formula; symmetry; system; method; remark; result; experimental value
monoclinic Ge2O7SnZr; C2; -; r²SCAN; -; largest electrons' part of the Pockels coefficient 1.61 pm/V; -
rhombohedral (CH6N3)(BF4); R3m; -; r²SCAN+rVV10; -; "highest phonon frequency 3645 cm-1; highest longitudinal phonon frequency at gamma 3645 cm-1; mean phonon frequency 1038 cm-1; Debye temperature of the mean phonon frequency 1991 K; widest phonon gap 1777 cm-1; zero point energy 193.0 meV/atom"; -
rhombohedral O3SY3; R-3; -; r²SCAN; -; volume 17.3 Å³/atom; -
tetragonal F2OPd2; I41/amd; -; r²SCAN; -; "electronic permittivity 4.98; ionic permittivity 1.24; refractive index 2.23; birefringence 0.344; reflectance below the gap 0.145; electronic polarisability 12.8 Å³ per formula unit"; -
tetragonal La2Na2O10Ti3; I4/mmm; electrons; HSE06 with spin–orbit coupling; -; "Seebeck coefficient at 900 K (doping 1e+18 per cm³) -561 μV/K; Seebeck coefficient at 900 K (doping 1e+19 per cm³) -362 μV/K; Seebeck coefficient at 900 K (doping 1e+20 per cm³) -166 μV/K"; -
orthorhombic CuS3TlZr; Cmcm; -; r²SCAN; -; "percent change of axes for 1 percent of volume (a) 0.22; percent change of axes for 1 percent of volume (b) 0.60; percent change of axes for 1 percent of volume (c) 0.18"; -
HT-clinoenstatite magnesium metasilicate; -; -; r²SCAN; -; "band gap's slope at 300 K -0.80 meV/K; band gap's zero point shift -738 meV; band gap's shift at 300 K -853 meV; band gap's change from 0 to 300 K -115 meV; mean electronic permittivity 2.70"; MgSiO3 (Pbca): electronic permittivity = 2.69 (along b, 60 K, polarised infrared reflectance)
monoclinic ordered In2Se2.5S0.5; C2/m; -; r²SCAN+rVV10; "has imaginary modes; without LO-TO splitting"; highest zone-center phonon frequency 226 cm-1; -
MgGe(PO4)2; C2/m; -; r²SCAN; -; "electron Frohlich coupling 2.37; electron polaron binding 189 meV; electron polaron mass 0.96 m_e; mean longitudinal polar phonon 77 meV"; -
RbDy(SO4)2; Pnna; -; r²SCAN; -; "rms displacement along one axis at 0 K (Rb) 0.053 Å; rms displacement along one axis at 0 K (Dy) 0.033 Å; rms displacement along one axis at 0 K (S) 0.042 Å; rms displacement along one axis at 0 K (O) 0.060 Å"; -
NASICON sodium zirconium phosphate; -; holes; r²SCAN with spin–orbit coupling; -; "Seebeck coefficient at 900 K (doping 1e+18 per cm³) 732 μV/K; Seebeck coefficient at 900 K (doping 1e+19 per cm³) 534 μV/K; Seebeck coefficient at 900 K (doping 1e+20 per cm³) 336 μV/K; Seebeck coefficient at 900 K (doping 1e+21 per cm³) 143 μV/K"; -
rhombohedral In2Mg3S6; R3; at 300 K; r²SCAN+rVV10; -; "frequency below which heat is carried in 100 nm grains (50%) 49 cm-1; frequency below which heat is carried in 100 nm grains (90%) 156 cm-1"; -